| Compound | Symmetry | System | Method | Remark | Result | experiment |
|---|---|---|---|---|---|---|
| monoclinic ZrS3 (zirconium trisulfide) | P2_1/m | under biaxial strain of -1.2% in the (001) plane | rev-vdW-DF2 | - | volume per atom 20 A^3/atom | - |
| trigonal MoNbSe3Te | P3m1 | under biaxial strain of -2% in the (0001) plane | rVV10 | - | calculated band gap Eg 0.0 eV | - |
| orthorhombic AgCd2GaO4 | Pmn2_1 | - | HISS | - | volume per atom 15 A^3/atom | - |
| CoGe2 | I4/mcm | - | PBEsol | - | formation energy from the elements -0.2 eV/atom | - |
| SrPdSb | Cmcm | - | PBEsol | doubtful | average DOS within approximately ±0.4 eV of the Fermi level 0.667 states/eV per atom | - |
| triclinic KLa2O2S4Ta | P-1 | - | r²SCAN+D3(BJ)-ATM | doubtful | mh* (harmonic average over directions) 2.182 m0 | - |
| monoclinic Ba2Cu2O3 | C2/m | - | r²SCAN | - | electron effective mass 0.93 m0 | - |
| orthorhombic LuO2 | Immm | - | PBEsol | - | volume per atom 13 A^3/atom | - |
| rhombohedral HgMgS2 | R3m | under 2 GPa | r²SCAN | without LO-TO splitting | highest optical phonon frequency at Γ 351 1/cm | - |
| rhombohedral CNTaTi | R3m | - | PBEsol | - | phonon-induced electrical resistivity parallel to the basal plane at 300 K 12.66 micro-ohm cm; ρph(300 K) along c 21.11 micro-ohm cm; electron-phonon mass enhancement parameter λ 0.553; conduction-electron mean free path at 300 K 5.736 nm | - |
| K2SrGeCl6 | R3 | - | GW (G0W0@HSE06) | - | calculated band gap Eg 6.4 eV | - |
| trigonal AsIn2P | P3m1 | - | optB86b-vdW | - | volume per atom 27 A^3/atom | - |
| chalcopyrite copper gallium diselenide | I-42d | - | PBEsol | - | volume per atom 21 A^3/atom | volume 21.76 Å³/atom (293 K, diffraction) |
| tetragonal GeLaPd2Si | I4mm | - | PBEsol | - | formation energy from the elements -0.9 eV/atom | - |
| cubic BaH6IrLi | F-43m | - | PBEsol | - | volume per atom 12 A^3/atom | - |
| rhombohedral NiSiO3 (nickel metasilicate) | R3c | - | HSE06 | without LO-TO splitting | highest optical phonon frequency at Γ 837 1/cm | - |
| tetragonal AgBr4CoCu | I-4 | - | PBEsol | doubtful: two programs disagree under PBEsol | electron effective mass 6.28 m0 | - |
| monoclinic InN5Sc2Y2 | C2/m | - | r²SCAN | - | min. optical phonon freq. at Γ (imag. as negative) 98.88 1/cm; directionally averaged lattice thermal conductivity κL at 300 K 6.116 W/(m·K); κl,avg (300 K, no isotope scattering) 6.117 W/(m·K) | - |
| cubic ErIr4Mn | F-43m | in the ErMnCo4 lattice | r²SCAN | - | average DOS within approximately ±0.2 eV of the Fermi level 0.794 states/eV per atom; spin polarization near the Fermi level -10.55 %; largest single-site spin moment (m_max) 4.045 μB | - |
| C | Fd-3m | -2.4% biaxial strain in the (110) plane | SCC-DFTB (tight binding) | - | volume per atom 5 A^3/atom | unstrained C (Fd-3m): volume 5.67 Å³/atom (323 K, diffraction) |
| AgCu | Pm-3m | on the lattice of PdCu | HISS | without LO-TO splitting | highest optical phonon frequency at Γ 224 1/cm | - |
| AlCo2Ga | Fm-3m | - | HISS | - | average DOS within approximately ±0.2 eV of the Fermi level 0.204 states/eV per atom; mean magnitude of the group velocity on the Fermi surface 4.259 10⁵ m/s | - |
| orthorhombic AuW | Cmme | in the NbAu lattice | LDA | - | average DOS within approximately ±0.2 eV of the Fermi level 0.670 states/eV per atom; mean magnitude of the group velocity on the Fermi surface 5.381 10⁵ m/s | - |
| cubic Al2COSc6 | Fm-3m | - | PBEsol | - | min. optical phonon freq. at Γ (imag. as negative) 114.5 1/cm; electron-phonon mass enhancement parameter λ 0.179; conduction-electron mean free path at 300 K 9.222 nm | - |